First-principles data

formula & space group & case & measured & theory & remark & result \\
\hline
MnCrP2 & P63/mmc & at the lattice parameters of MnWP2 & - & PBEsol+DMFT & - & largest lasting moment of a d shell in the paramagnet 1.895 μB; largest instantaneous moment of a d shell 2.558 μB; mass enhancement of the quasiparticles 3.775 \\
CaZnO2 & Pmmn & biaxially strained by +2.4% in the (001) plane & - & LDA & - & theoretical band gap 2.3 eV \\
Pb2Mg6Se4Te3S & Fmm2 & -3% biaxial strain in the (001) plane & - & r2SCAN & - & volume 31 Å³/atom \\
KCN & R3m & - & - & BEEF-vdW & doubtful & mean electron effective mass 0.97 m_e \\
SrCaIrAuIn4 & P1 & biaxially strained by -1% in the (001) plane & - & r2SCAN & - & longest distance from Sr to its first shell of neighbours 3.615 Å; strain normal to the (001) plane 1.118 % \\
CeLaCd3Pb3 & P-4m2 & biaxially strained by +2.4% in the (100) plane & - & revTPSS & - & density of states within about 0.2 eV of the Fermi level 1.236 states/eV per atom \\
hcp Lu & - & -0.75% [11-20] uniaxial strain & unstrained Lu (P63/mmc): volume = 29.50 Å³/atom (diffraction) & r2SCAN & - & volume 29 Å³/atom \\
MnFeCo2Ni & Fmm2 & - & - & PBEsol & - & lattice constant a 2.793 Å; lattice constant b 3.885 Å; lattice constant c 19.59 Å; density 8.976 g/cm³; mean distance to the nearest neighbour 2.393 Å; shortest distance from Co to its first shell of neighbours 2.393 Å \\
YCu2Sn2 & P4/nmm & biaxially strained by +2% in the (001) plane & - & MACE-MPA-0 (machine-learned potential) & - & volume 21 Å³/atom \\
Hf6SiAs2 & P3 & - & - & PBEsol & - & volume 19 Å³/atom \\
Ti4C2PSe & P-6m2 & - & - & PBEsol & - & lowest optical phonon at the zone centre (negative if imaginary) 151.5 cm⁻¹ \\
CuCd2GaTe4 & Pmn21 & - & - & PET-OMat-S (machine-learned potential) & without LO-TO splitting & highest zone-center phonon frequency 192 cm-1 \\
Ti4SnC2Se & P-6m2 & - & - & PBEsol & - & formation energy -1.0 eV/atom \\
rhodplumsite (Rh3Pb2S2) & - & - & - & optB88-vdW & - & volume 20 Å³/atom \\
CaZnSiGeN4 & I-4 & - & - & r2SCAN50 & - & theoretical band gap 6.6 eV \\
ZrC12 & Fm-3m & - & - & TM & - & density of states within about 0.4 eV of the Fermi level 0.443 states/eV per atom \\
In2WO6 & I-42m & - & - & PBEsol & - & static dielectric constant 12 \\
Au6Pt5 & Immm & - & - & MACE-MPA-0 (machine-learned potential) & doubtful: it relaxed to a cell whose proportions differ from the given one's by over 8% & lowest optical phonon at the zone centre (negative if imaginary) 32.54 cm⁻¹ \\
Y3Ga3Zn2N2 & R-3m & - & - & PBEsol & - & density of states within about 0.4 eV of the Fermi level 0.391 states/eV per atom \\
K2NiF4-type Ca2SiO4 & - & at a pressure of 4 GPa & Ca2SiO4 (P21/c) at ambient pressure: volume = 12.32 Å³/atom (diffraction) & LDA & - & volume 10 Å³/atom \\
Lu4Ge3 & I-43d & at 1.5 GPa & - & PET-MAD-S 1.6 (machine-learned potential) & - & volume 22 Å³/atom \\
Ag2GeSiTe4 & Fmm2 & - & - & mBEEF & - & theoretical smallest direct gap 0.264 eV \\
AuVF6 & R-3 & +2% [0001] uniaxial strain & - & HSE06 & - & theoretical band gap 1.9 eV \\
C2F3N & Cmc21 & at 3 GPa & - & N12-SX & - & theoretical band gap 8.6 eV \\